First-principles data

compound	symmetry	case	theory	calculated band gap [eV]	experimental value
tetragonal BaCa$_2$Sn$_3$O$_9$	P4/mmm	at the lattice parameters of BaSr$_2$Sn$_3$O$_9$	optB88-vdW	0.25	-
monoclinic Ta$_2$W$_2$MoN$_5$	C2	at a pressure of 8 GPa	PBEsol	0.00	-
PbO	-	sheet	r2SCAN	3.22	-
willemite-II silicon nitride	-	-	LDA	3.91	Si3N4 (amorphous): band gap 5.0 eV (approximate value)
orthorhombic LiGaAsCl	I2$_1$2$_1$2$_1$	(010) biaxial strain, ε = -2%	PBE	1.19	-
rhombohedral ordered InP$_{0.6}$As$_{0.4}$	R3m	-	PBE	0.18	InP0.6As0.4 (alloy, F-43m): band gap 0.93 eV (film, 4 K, photoluminescence)
tetragonal ordered Ba$_{0.5}$Sr$_{0.5}$TiO$_3$	P4/mmm	-	r2SCAN	2.21	Ba0.5Sr0.5TiO3 (alloy, Pm-3m): optical gap 3.05 eV (film, spin-coated at 5500 rpm on Si(100), annealed 850 C, reflectance Tauc plot)
diamond-cubic germanium	Fd-3m	-	HSEsol	0.28	-
trigonal GaAl$_2$N$_3$	P3m1	applied [11-20]–[1-100] shear of +4.5%	r2SCAN	3.36	GaAl2N3 (alloy, P63mc): band gap 4.87 eV (film, optical transmittance and reflectance)
4H-cadmium iodide	-	-	PBE+D3(BJ)	2.16	band gap 3.47 eV (an indirect gap, at an unstated temperature, from the absorption edge)
tetragonal Fe$_2$PdNi	P4/mmm	-	revTPSS	0.00	-
tetragonal Mg$_2$YCAs	P4mm	-	r2SCAN	0.00	-
monoclinic HfTaNbN$_3$	P2$_1$/m	-0.8% strain applied along the [100] axis	WC	0.00	-
rhombohedral Li$_9$P$_2$N	R-3m	+3% biaxial (10-10) strain at constant perpendicular cell length	HSE06@PBE	1.74	-
trigonal ordered W$_{0.375}$Mo$_{0.625}$N	P3m1	+1.6% strain applied along the [0001] axis	PBEsol	0.00	-
InGa3Al4N8	Cm	-	PBEsol	2.06	-
hexagonal Na$_4$CaCS	P-6m2	applied [11-20]–[0001] shear of +4.5%	PBE	0.00	-
cadmium gallate spinel	-	-1% strain applied along the [110] axis	HSE06@PBE	3.02	unstrained CdGa2O4 (Fd-3m): band gap 3.5 eV (powder, diffuse reflectance)
cubic ordered KTa$_{0.5}$Nb$_{0.5}$O$_3$	Fm-3m	-	PBE	1.80	KTa0.5Nb0.5O3 (alloy): band gap 3.6 eV
monoclinic ordered Ge$_{0.5}$Si$_{2.5}$N$_4$	Pm	(010) biaxial strain, ε = +2.4%	HSE06@PBE	5.10	-
RuAl2	I4/mmm	-	optB86b-vdW	0.00	RuAl2 (Fddd): band gap 0.3 eV (polycrystal, 95% dense, Arrhenius fit of resistivity above 500 K)
tetragonal CsKHCl	P4mm	-1.2% strain applied along the [001] axis	HSE06@PBE	3.94	-
layered hexagonal aluminum nitride	-	initial space group P63/mmc	LDA	3.28	AlN (2H, P63mc): band gap 6.2 eV (direct)
alpha-AgSbS2	C2/c	-	PBE	1.35	band gap 1.7 eV (miargyrite)